Computed values

La4CuAlO8 (lanthanum copper aluminum oxide) (C2/m); DFT-PBEsol (remark: doubtful: the gap is so narrow that the bands may be inverted); electron band mass 1.44 m_e
intermetallic LiRhIn2 (Fm-3m); DFT-PBEsol (remark: without LO-TO splitting); highest optical phonon frequency at Γ 341 cm^-1
ZrTiNbN3 (zirconium titanium niobium nitride) (P3m1); DFT-PBE; volume 10.9 Å³ per atom
Y3In2Al3N8 (yttrium indium aluminum nitride) (Cm); DFT-PBEsol; electron band mass 0.47 m_e
Cs2SiCl2F4 (I4/mmm), +1% biaxial strain in the (110) plane; DFT-PBEsol; electron band mass 0.50 m_e
Sc3GaC (scandium gallium carbide) (Pm-3m); rev-vdW-DF2; Voigt–Reuss–Hill shear modulus 87.20 GPa; E_Hill 204.5 GPa; C11 238.0 GPa; C12 37.32 GPa; C44 79.38 GPa; ν (Hill average) 0.173
cubic perovskite SrNbO3 (Pm-3m); DFT-PBEsol; DOS at E_F 0.236 states/eV per atom
yttrium indium oxide (R32); SevenNet-0 (machine-learned potential) (remark: without LO-TO splitting); highest optical phonon frequency at Γ 558 cm^-1 [experimental value: YInO3 (P63cm): highest zone-centre phonon 611 cm⁻¹ (powder, 295 K, Raman)]
C14 TiZn2 (P63/mmc), +3% biaxial strain in the (0001) plane, other dimensions held; DFT-PBEsol; calculated VBM–CBM gap 0.00 eV
hexagonal cadmium telluride; DFT-PBE; lowest zone-centre optic mode frequency (negative when imaginary) 24.75 cm^-1
MgZn3Sn2Si2N8 (C2), -1.2% uniaxial strain along [100]; DFT-PBE; a 6.523 angstrom; cell length b 9.030 angstrom; c-axis lattice parameter 6.597 angstrom; D_calc 5.351 g/cm³; average distance from each atom to its closest neighbor 1.881 angstrom; shortest Sn–neighbor distance in the first coordination shell 2.069 angstrom
Pb3HfZr2O9 (lead hafnium zirconium oxide) (Cmmm); DFT-PBEsol (remark: doubtful); orientationally averaged effective hole mass (harmonic average) 0.471 m_e